Computed values

- Fe13Ga3 [Amm2]: r2SCAN+DMFT at 600 K with a fixed double counting proportion of states on the magnetic ions at the poorer edge of the DMFT band gap, defined as 0 if the gap is absent or set by a broad band 0.00 %, DMFT average long-lived local moment per Fe atom 1.57 μ_B
- TiIrGe [Ima2]: DFT (r2SCAN) (remark: the magnetic order is undecided) maximum magnetic moment on an individual atom 0.60 μ_B, magnetization 0.13 T, abs(P(EF)) 29 %, energy by which FM order is favored over the best competing order 3 meV per magnetic atom
- ye'elimite (Ca4Al6O12(SO4)) [I-43m], (310) surface plane: DFT (r2SCAN) (remark: may be polar) E_surf 1.41 J/m2
- TaFeP [Pnma], (001) surface plane, NSP calculation: DFT (r2SCAN) workfunction 4.25 eV
- Mg4MnTe4Se [I-4]: hybrid DFT (HSE06) (remark: the magnetic order is undecided) maximum magnetic moment on an individual atom 4.53 μ_B, magnetization 0.00 T, energy by which FM order is favored over the best competing order 0.0 meV per magnetic atom
- SrCa4O5 [R-3m]: hybrid DFT (HSE06) calculated electronic band gap 5.05 eV
- AgCrO4 [P-1]: r2SCAN+U formation energy per atom -1.14 eV/atom
- BiTa2O6F [Imma]: DFT (r2SCAN) atomic volume 14.3 Å³/atom
- PbRuF6 [P-1]: DFT (r2SCAN) (remark: the magnetic order is undecided) total magnetic moment per atom 0.25 μ_B/atom
- MgSc6Si2Se14 [P3]: DFT (r2SCAN) ρ 4.79 g/cm3, energy relative to the most stable decomposition products 125 meV/atom, E_coh 4.50 eV/atom
- Fe2BeSi [Fm-3m], no spin: DFT (r2SCAN) calculated electronic band gap 0.00 eV
- C15 HfCo2 [Fd-3m], (211) surface plane: DFT (r2SCAN) workfunction 4.14 eV
- MnGe2Se4 [Pnma], double counting: following, bands: r2scan, kelvin: 600: r2SCAN+DMFT at 600 K, paramagnetic largest long-lived local moment along one axis in paramagnetic DMFT 4.80 μ_B, largest DMFT instantaneous local moment m_inst along the spin quantisation axis 4.82 μ_B
- Eu2OsH6 [Fm-3m]: hybrid DFT (HSE06) calculated direct band gap 2.12 eV
- Cs2PtAs2 [Cmcm]: hybrid DFT (HSE06) calculated electronic band gap 1.53 eV
- Ca3GeN [Pm-3m]: DFT (r2SCAN) bulk modulus B0 61 GPa
- alpha-SnS: hybrid DFT (HSE06) calculated electronic band gap 1.18 eV [experiment: band gap 1.05 eV (alpha-SnS, orthorhombic Pnma)]
- LiNiSn [Pnma]: DFT (r2SCAN) modulus of rigidity (G) 28 GPa, modulus of elasticity 71 GPa
- Ta2Te [P4/nmm]: anisotropic Eliashberg theory in r2SCAN Tc within anisotropic Migdal-Eliashberg theory at the r2SCAN level 11.4 K
- wolframite InTaO4 [P2/c]: DFT (r2SCAN) calculated electronic band gap 4.26 eV
- Ca2Ir6B [Fm-3m]: DFT (r2SCAN) ρ 15.20 g/cm3, energy relative to the most stable decomposition products 230 meV/atom, E_coh 6.16 eV/atom, DOS at EF 0.73 per eV per atom
- gamma-brass Co2Zn11: DFT (r2SCAN) atomic volume 13.3 Å³/atom [experiment: volume 13.86 Å³/atom (296 K, diffraction)]
- CoAl2 [Fd-3m]: DFT (r2SCAN) modulus of rigidity (G) 85 GPa, modulus of elasticity 212 GPa
- Fe11O12 [P-1], double counting: fixed, bands: pbesol, kelvin: 600: PBEsol+DMFT at 600 K with a fixed double counting proportion of states on the magnetic ions at the poorer edge of the DMFT band gap, defined as 0 if the gap is absent or set by a broad band 0.00 %